Simulation summary

Crystal & Space group & experiment & Theory & V/N [Å³/atom] \\
\hline
KAg$_4$F$_4$ & I4/m & - & r2SCAN & 15.2 \\
CaIrIn$_4$ & Pmma & - & r2SCAN & 23.2 \\
hafnium tetrafluoride (HfF$_4$) & Pnma & HfF4 (C2/c): volume 11.89 Å³/atom (diffraction) & PBE & 13.0 \\
KCr4O8 & I4/m & - & r2SCAN & 10.7 \\
Bi2AlO2F5 & C2/m & - & r2SCAN & 15.0 \\
AgNi$_2$F$_6$ & P2$_1$/c & - & r2SCAN & 12.1 \\
Mn$_2$Fe$_2$NiZn & P4/nmm & - & r2SCAN & 12.5 \\
Mn$_3$Fe$_8$AlS$_{16}$ & P2/m & - & r2SCAN & 17.8 \\
La$_2$PtI$_2$ & P-3m1 & - & PBE & 38.8 \\
W2Br3Cl3 & P-62m & - & r2SCAN+U+rVV10 & 27.9 \\
CdMnTe$_2$ & Pmc2$_1$ & - & r2SCAN+rVV10 & 32.7 \\
Mn3RhPt4 & Cmmm & - & r2SCAN & 14.6 \\
Ba$_2$ZnF$_6$ & Cmce & - & HSE06 & 15.4 \\
sodium ferrate(IV) (Na$_4$FeO$_4$) & P-1 & volume 13.48 Å³/atom (diffraction) & r2SCAN & 13.1 \\
PbBiO2I & Cmcm & - & rev-vdW-DF2 & 22.7 \\
montebrasite (LiAl(PO$_4$)(OH)) & - & volume 8.90 Å³/atom (diffraction) & r2SCAN & 8.9 \\
Mn$_6$Sn$_2$B & P-3m1 & - & r2SCAN & 15.0 \\
Co7PdN2 & P4/mmm & - & r2SCAN & 10.5 \\
Mn$_2$O$_2$(SeO$_3$) & P2$_1$/m & - & r2SCAN+U+rVV10 & 11.9 \\
Ag$_2$BaGeSe$_4$ & I222 & volume 26.44 Å³/atom (diffraction) & r2SCAN+rVV10 & 26.4 \\
CuMoCl$_5$ & C2/m & - & r2SCAN+rVV10 & 21.8 \\
LiMgH$_2$(BH$_4$) & C2 & - & r2SCAN & 9.0 \\
rubidium hexafluoroantimonate (RbSbF$_6$) & P6$_3$mc & - & PBE & 33.4 \\
Ta2Ni & Fddd & Ta2Ni (I4/mcm): volume 15.55 Å³/atom (diffraction) & PBE & 15.8 \\
LiFe$_3$O$_6$ & R3 & - & r2SCAN+U & 9.7 \\
Rb$_2$AgFeF$_6$ & Fm-3m & - & r2SCAN+U & 16.3 \\
ThFe4Al8 & I4/mmm & - & r2SCAN & 15.1 \\
K$_3$ErV$_2$O$_8$ & P-3m1 & volume 16.26 Å³/atom (293 K, diffraction) & r2SCAN+rVV10 & 15.8 \\
Pb$_2$CdO$_2$Br$_2$ & C2/m & - & r2SCAN+rVV10 & 22.9 \\
Cs$_2$Zn$_3$Te$_4$ & Ibam & - & PBE & 36.3 \\
Zr5FeSn2 & I4/mcm & - & r2SCAN & 21.4 \\
lithium orthoniobate (Li$_3$NbO$_4$) & P-43m & Li3NbO4 (C2/m): volume 9.39 Å³/atom (20 K, diffraction) & HSE06 & 11.3 \\